{"compound": "verneite (Na2Ca3Al2F14)", "method": "r²SCAN0", "computed direct band gap [eV]": 11.00, "mass density [g/cm³]": 3.08, "E_compound − E_competing phases [meV atom⁻¹]": 1, "lab value": "density 2.974 g/cm³ (verneite, from unit cell and empirical formula of natural sample, X-ray density)"}
{"compound": "FeVSbO6", "space_group": "P42nm, tetragonal", "method": "r²SCAN", "ΔE_f [eV atom⁻¹]": -1.9}
{"compound": "PbPdF4", "space_group": "I4/mcm", "method": "HSE", "volume per atom [Å^3/atom]": 16}
{"compound": "Tm3Ni7B2", "space_group": "R-3m, rhombohedral", "method": "GGA-PBE", "bulk elastic modulus [GPa]": 142}
{"compound": "I", "space_group": "C2/m, monoclinic", "system": "no spin", "method": "r²SCAN+D3", "volume per atom [Å^3/atom]": 42, "lab value": "I (Cmce): volume 42.63 Å³/atom (diffraction)"}
{"compound": "RbTaMoO6", "space_group": "Ima2, orthorhombic", "method": "r²SCAN", "ΔE_f [eV atom⁻¹]": -2.6}
{"compound": "α-MnSO4", "method": "r²SCAN+U", "computed band gap [eV]": 5.0}
{"compound": "BaCr2F7", "space_group": "C2, monoclinic", "method": "r²SCAN", "FM stabilisation energy against the most favourable competing order [meV per magnetic atom]": 2}
{"compound": "ilmenite-type LiNbO3", "space_group": "R-3", "method": "GGA-PBE", "computed direct band gap [eV]": 3.96, "lab value": "LiNbO3 (R3c): smallest direct gap 3.8 eV (single crystal, optical absorption)"}
{"compound": "CaMnO2", "space_group": "I41/amd", "method": "r²SCAN+U", "computed band gap [eV]": 2.8}
{"compound": "LiMn2O4", "space_group": "Fd-3m, cubic", "method": "GGA-PBE", "mass density [g/cm³]": 4.19, "cohesive energy [eV atom⁻¹]": 4.92, "lab value": "density 4.2 g/cm³ (spinel, theoretical density)"}
{"compound": "Ba2EuTaO6", "space_group": "R-3", "method": "the free ion's multiplets", "effective magnetic moment of the free f ion at room temperature [μ_B]": 3.1}